First-principles data

MACE-MPA-0 (machine-learned potential) gives Pb₃S₂Se (P3̄m1, trigonal) a bulk modulus B of 47 GPa.
AM05 predicts that Na2Mg3Te4 (P-43m) has a bulk modulus B of 24 GPa.
PET-OMAD-S (machine-learned potential) predicts that Sn2Si3Ge5 (R3m) has a bulk modulus B of 62 GPa.
MACE-MPA-0 (machine-learned potential) predicts that Sc₂YN₃ (P3̄m1, trigonal) has a bulk modulus B of 187 GPa.
DFT-LDA predicts that zinc blende SiGe has a bulk modulus B of 83 GPa.
When InN (Fm-3m) is measured, the bulk modulus is 170 GPa (rocksalt). MACE-MPA-0 (machine-learned potential) gives rock-salt InN (Fm-3m) a bulk modulus B of 171 GPa.
MACE-MPA-0 (machine-learned potential) predicts that InGaO₃ (R3c, rhombohedral) (in the unit cell of BiGaO₃) has a bulk modulus B of 74 GPa.
DFT (PBE) predicts that HgZnS₂ (P3m1, trigonal) has a bulk modulus B of 57 GPa.
MACE-MPA-0 (machine-learned potential) gives Hg2SeTe (P3m1) a bulk modulus B of 37 GPa.
DFT (PBEsol) gives Sr₂HfGeO₆ (Fm3̄m, cubic) a bulk modulus B of 183 GPa.
CHGNet 0.3.0 (machine-learned potential) predicts that GeSn (Fm3̄m, cubic) has a bulk modulus B of 58 GPa.
Experiment gives Ge (Fd-3m) a bulk modulus of 77.8 GPa. DFT (PBE) gives germanium (Ge) a bulk modulus B of 59 GPa.
PET-OMat-S (machine-learned potential) predicts that zinc blende indium bismuthide has a bulk modulus B of 30 GPa.
SevenNet-l3i5 (machine-learned potential) predicts that TiAl₃O₆ (R3, rhombohedral) has a bulk modulus B of 223 GPa.
PET-OMat-S (machine-learned potential) predicts that SrAg2As2 (P4/nmm) has a bulk modulus B of 62 GPa.
Measurements on BP (cubic zinc-blende, F-43m) find a bulk modulus of 179 GPa (single crystal, 300 K, single-crystal synchrotron XRD in diamond anvil cell). rev-vdW-DF2 predicts that BP (P-6m2) has a bulk modulus B of 71 GPa.